DFT results

InNbC2 [P63mc]; SCAN (remark: doubtful: it includes the strain energy of another functional's geometry); formation energy 0.41 eV/atom
europium nickel carbide (EuNi$_4$C) [P6/mmm]; PBE+U; lattice constant a 5.139 Å; lattice constant c 6.696 Å
ordered MnSe$_{0.75}$Te$_{0.25}$ [Pmm2], -2.4% uniaxial strain along [100]; r2SCANh; net magnetic moment 0.00 μB/atom
weberite-type Na$_2$NiGaF$_7$; PBE+U; lattice constant a 7.253 Å; lattice constant b 10.35 Å; lattice constant c 7.529 Å; vs measured: a = 7.181, b = 10.243, c = 7.426 Å (powder, on the paper's own axes)
TaVS$_2$Se$_2$, freestanding sheet; DFT (PBEsol); spin polarisation near the Fermi level 7.25 %; largest spin moment on one atom 0.848 μB
Sr-Mg-Ni-Sn compound Sr$_3$Mg$_2$Ni$_8$Sn [C2/m]; DFT (PBE); net magnetic moment 0.00 μB/atom
Zn5HgSe5Te [P3m1]; DFT (PBEsol); formation energy -0.51 eV/atom
niobium zirconium oxide (NbZrO$_4$) [P$\bar{4}$m2], +1.2% biaxial strain in the (001) plane; DFT (PBEsol); energy relative to the unstrained cell 5.377 meV/atom; mean in-plane stress, positive in tension 6.912 GPa
Bi2Te3, sheet, +1% biaxial strain in its plane; DFT (PBEsol); lowest optical phonon at the zone centre (negative if imaginary) 38.31 cm⁻¹
4H-SiC [P63mc], -1% uniaxial strain along [11-20]; GFN1-xTB (tight binding); energy relative to the unstrained cell 1.254 meV/atom; uniaxial stress, positive in tension -3.565 GPa
tungsten selenide (WSe$_2$) [R3m], on the lattice of WS2; HSE06@PBE; calculated band gap 1.10 eV; vs measured: WSe2 (P63/mmc): band gap 1.2 eV (n-type)
tungsten nitride (WN) [P6$_3$mc]; DFT (PBE); density of states within about 0.4 eV of the Fermi level 0.371 states/eV per atom
Ba2OsCdC6 [Fm-3m]; r2SCAN meta-GGA; density of states within about 0.2 eV of the Fermi level 0.542 states/eV per atom
ordered VS$_{0.5}$Se$_{0.5}$Te [Cm]; rVV10; density 5.674 g/cm³; mean distance to the nearest neighbour 2.517 Å; lattice constant a 26.44 Å; lattice constant b 3.473 Å; lattice constant c 6.003 Å; β of the conventional cell 96.19 °
TiFe [Pm-3m], +1.2% biaxial strain in the (001) plane; DFT (PBE) (remark: without LO-TO splitting); highest zone-center phonon frequency 236 cm-1
cadmium tin oxide (CdSnO$_3$) [R32], -0.8% biaxial strain in the (11-20) plane; CHGNet 0.3.0 (machine-learned potential); energy relative to the unstrained cell 0.586 meV/atom; mean in-plane stress, positive in tension -0.951 GPa